DFT results

[r²SCAN] TaAl2W6Ti3 (Imm2): volume = 16.0 Å³/atom
[OFR2] MgNiO2 (magnesium nickel oxide) (I4_1/amd) (remark: not the ground state): volume = 9.1 Å³/atom
[PET-OMat-S (machine-learned potential)] Ca2YS3 (calcium yttrium sulfide) (P-3m1), -1.5% uniaxial strain along [0001]: volume = 22.2 Å³/atom
[WC] BaCd2Ge2 (I4/mmm): volume = 24.3 Å³/atom; vs lab value: volume 25.03 Å³/atom (298 K, diffraction)
[PET-MAD-S 1.6 (machine-learned potential)] PbAg2Se2 (P-3m1): volume = 24.8 Å³/atom
[SCAN] SrAlSn (P-6m2): volume = 29.1 Å³/atom
[PBEsol] K6O2S (P-31m), at 3 GPa: volume = 26.2 Å³/atom
[HSE06+D3] BeSe (beryllium selenide) (P4/nmm), +1% uniaxial strain along [100]: volume = 18.8 Å³/atom
[r²SCAN] MgHgZn2S4 (magnesium mercury zinc sulfide) (R3m): volume = 21.8 Å³/atom
[HISS] La-Lu-Pt compound LaLuPt2 (Amm2): volume = 23.2 Å³/atom
[r2SCAN+D3(BJ)-ATM] 2H-YCuO2 (P6_3/mmc), -0.8% uniaxial strain along [0001]: volume = 15.2 Å³/atom
[r²SCAN] NaSnAs (sodium tin arsenide) (P3m1): volume = 27.5 Å³/atom
[r²SCAN] SrLaS2F (P4/nmm): volume = 24.3 Å³/atom
[PET-OMAD-S (machine-learned potential)] Be2PN3 (Cmc2_1): volume = 7.8 Å³/atom
[TM] NaRhTe2 (sodium rhodium telluride) (R-3m): volume = 24.6 Å³/atom
[rSCAN] Ti-W-Rh compound Ti2WRh (P4/mmm): volume = 15.2 Å³/atom
[r2SCAN+SOC] Hf-Pt-Ni-Cu compound HfPtNiCu (Pmmm): volume = 14.3 Å³/atom
[EAM (force field)] W-Pt compound WPt5 (P-62m): volume = 15.7 Å³/atom
[PBEsol] Be3Mg5S6Se2 (P3m1): volume = 20.0 Å³/atom
[MACE-MPA-0 (machine-learned potential)] BiSeO (I4/mmm), at 4 GPa: volume = 20.2 Å³/atom
[HSE06] LiLuAg2P2 (P-3m1): volume = 17.2 Å³/atom
[PBEsol] MgCu2GeTe4 (I-42m), +4.5% biaxial strain in the (001) plane: volume = 28.6 Å³/atom
[PBEsol] BaTiS3 (P4mm): volume = 21.6 Å³/atom; vs lab value: BaTiS3 (P63/mmc): volume 22.92 Å³/atom (diffraction)
[r²SCAN] AgNiSb2 (P-3m1): volume = 20.6 Å³/atom
[PBEsol] CsClF (I4/mmm): volume = 27.9 Å³/atom
[r²SCAN] Ti-Fe compound Ti4Fe (I4/m), at 6 GPa: volume = 14.7 Å³/atom
[HSE06] La-Ni-Zn-Ga compound LaNiZnGa (R3m): volume = 19.9 Å³/atom
[r²SCAN] W-Ru compound W5Ru3 (P4/mmm): volume = 15.3 Å³/atom
[r²SCAN] La-Tl-Al compound La3Tl2Al (C2/m): volume = 30.4 Å³/atom
[OFR2] B2 PdCu: volume = 13.0 Å³/atom; vs lab value: volume 13.34 Å³/atom (diffraction)
[HSE06] NiCu2Sn4 (C2/m), -1% uniaxial strain along [001]: volume = 19.0 Å³/atom
[MS-B86bl] NiCo2SiGe (P-6m2): volume = 12.0 Å³/atom